DFT results

PET-MAD-S 1.6 (machine-learned potential) gives rhombohedral zirconium diselenide (ZrSe$_{2}$) in R$\bar{3}$m (remark: doubtful: it includes the strain energy of another functional's geometry) an energy of formation of -1.57 eV per atom.
r2SCAN+rVV10 predicts that trigonal TiZrTaSe$_{6}$ (titanium zirconium tantalum selenide) in P3m1 ((0001) biaxial strain, ε = -3%) has a lattice constant a of 3.501 Å, a lattice constant c of 18.77 Å, a density of 6.615 g/cm³, a mean distance to the nearest neighbour of 2.591 Å, a shortest distance from Ta to its first shell of neighbours of 2.595 Å and a longest distance from Ta to its first shell of neighbours of 2.595 Å.
PET-OMat-S (machine-learned potential) predicts that MgAu2Ga in P63/mmc (+0.5% biaxial strain in the (11-20) plane) has an energy relative to the unstrained cell of 0.377 meV/atom and a mean in-plane stress, positive in tension of 0.655 GPa.
LDA predicts that orthorhombic intermetallic LaScAl$_{4}$ in Pmma (remark: doubtful: it includes the strain energy of another functional's geometry) has an energy of formation of -0.47 eV per atom.
PBEsol gives tetragonal intermetallic YTiPt$_{2}$ in P4/mmm a volume of 17.9 Å³ per atom.
AM05 predicts that tetragonal Ta$_{3}$Si (tantalum silicide) in I$\bar{4}$ has a density of states within about 0.4 eV of the Fermi level of 0.664 states/eV per atom.
r2SCAN predicts that TiMnO3 in R3c (at 5 GPa) has a largest spin moment on one atom of 4.410 μB. As measured, TiMnO3 (R3c) at ambient pressure has an ordered moment of 3.9 μB (for Mn, at 2 K, by neutron diffraction).
rev-vdW-DF2 predicts that LaHAt2 in R3m has a lowest optical phonon at the zone centre (negative if imaginary) of 53.20 cm⁻¹.
LDA predicts that monoclinic sodium tin trichloride (NaSnCl$_{3}$) in Pm has an energy of formation of -1.44 eV per atom.
PET-MAD-S 1.6 (machine-learned potential) gives triclinic ordered MgSn$_{0.75}$Ge$_{0.25}$Sb$_{2}$ in P1 an energy of formation of -0.18 eV per atom.
HSE06 gives BaTi2O5 in Pnma (-0.75% biaxial strain in the (100) plane) a calculated band gap of 4.50 eV. Experiment gives BaTi2O5 (C2) an optical gap of 3.4 eV (roughly, at an unstated temperature, from the optical absorption edge, on a single crystal).
MACE-MPA-0 (machine-learned potential) predicts that tetragonal ordered Mg$_{0.5}$Zn$_{0.5}$O in I$\bar{4}$2d ((001) biaxial strain, ε = +0.75%) has a volume of 12.3 Å³ per atom.
HSE06 predicts that cubic VGaF$_{3}$ (vanadium gallium fluoride) in Pm$\bar{3}$m ((001) biaxial strain, ε = +2%) has a largest spin moment on one atom of 2.414 μB, an energy relative to the unstrained cell of 5.747 meV/atom and a mean in-plane stress, positive in tension of 3.083 GPa.
SevenNet-0 (machine-learned potential) predicts that cubic intermetallic MgZrIrIn in F$\bar{4}$3m has a shear modulus (Hill average) of 12.73 GPa, a Young's modulus (Hill average) of 37.06 GPa, an elastic constant C11 of 140.7 GPa, an elastic constant C12 of 137.1 GPa, an elastic constant C44 of 34.45 GPa and a Poisson's ratio (Hill average) of 0.455.
PBEsol gives cubic Cr$_{4}$AgZnS$_{8}$ (chromium silver zinc sulfide) in F$\bar{4}$3m a volume of 17.5 Å³ per atom.
HSE06 predicts that tetragonal Ba$_{4}$PBiS in I4mm (at 1 GPa) has a calculated smallest direct gap of 1.147 eV.
r2SCAN+rVV10 gives Fe2Co2Pd4As3P in Fmm2 a density of states within about 0.4 eV of the Fermi level of 0.743 states/eV per atom.
HSE06 gives tetragonal MgNa$_{2}$SnTe$_{4}$ (magnesium sodium tin telluride) in I$\bar{4}$ (remark: doubtful: it relaxed to a cell whose proportions differ from the given one's by over 8%) a mean electron mass of 0.85 electron masses.
PBEsol predicts that Hg3HfSe2Br6 in P21/c (+2.25% shear strain between [100] and [010]) (remark: doubtful) has a mean electron mass of 0.40 electron masses.
rev-vdW-DF2 predicts that cubic silicon tetrabromide (SiBr$_{4}$) in I$\bar{4}$3m (at 0.5 GPa) has a calculated band gap of 3.70 eV.
r2SCAN predicts that monoclinic intermetallic RuPd$_{5}$ in C2/m has a volume of 14.7 Å³ per atom.
SCAN gives orthorhombic NiPtSi$_{4}$ (nickel platinum silicide) in P2$_{1}$2$_{1}$2 a calculated band gap of 0.00 eV.
mBJ predicts that PbFCl-type lanthanum fluorosulfide has a mean electron mass of 0.81 electron masses.
r2SCAN predicts that YNi2TaO6 in R3 has a mean electron mass of 3.58 electron masses.
PET-OMAD-S (machine-learned potential) gives tetragonal BaPbTe$_{2}$ (barium lead telluride) in P4/mmm a shear modulus (Hill average) of 16.56 GPa, a Young's modulus (Hill average) of 43.28 GPa, an elastic constant C11 of 60.55 GPa, an elastic constant C12 of 41.36 GPa, an elastic constant C13 of 9.96 GPa and an elastic constant C33 of 91.74 GPa.
r2SCAN gives LiTaO3 in R-3c (+6.75% shear strain between [0001] and [1-100]) a calculated band gap of 3.62 eV. Experimentally, unstrained LiTaO3 (R3c) has a band gap of 4.5 eV (UV absorption edge).
AK13 gives LiGaSnSe4 in Ama2 a mean electron mass of 0.33 electron masses.
HSEsol predicts that orthorhombic Na$_{2}$ZnSnSe$_{4}$ (sodium zinc tin selenide) in Fmm2 has a calculated band gap of 1.63 eV.
r2SCAN+rVV10 gives HfScIr2 in Fm-3m a density of states within about 0.2 eV of the Fermi level of 0.763 states/eV per atom and a mean Fermi velocity of 5.085 10⁵ m/s.
r2SCAN gives orthorhombic intermetallic Ru$_{2}$PtPdNi$_{4}$ in Pmm2 ((010) biaxial strain, ε$_{∥}$ = +2%, ε$_{⊥}$ = 0) a density of states within about 0.2 eV of the Fermi level of 1.750 states/eV per atom, an energy relative to the unstrained cell of 15.45 meV/atom and a mean in-plane stress, positive in tension of 9.573 GPa.
r2SCAN predicts that triclinic AgCu$_{2}$MnSe$_{4}$ (silver copper manganese selenide) in P1 has a density of states within about 0.4 eV of the Fermi level of 0.666 states/eV per atom, a spin polarisation near the Fermi level of 28.41 %, a largest spin moment on one atom of 3.817 μB and an energy relative to the I-42m order of 7.319 meV/atom.
r2SCAN gives NaRhF6 in R-3 (-0.5% biaxial strain in the (0001) plane) a lattice constant c of 14.73 Å, a mean distance to the nearest neighbour of 1.921 Å, a shortest distance from Na to its first shell of neighbours of 2.264 Å, a longest distance from Na to its first shell of neighbours of 2.264 Å and a strain normal to the (0001) plane of 0.470 %. When unstrained NaRhF6 (R-3) is measured, a = 5.24, c = 14.62 Å (powder XRD).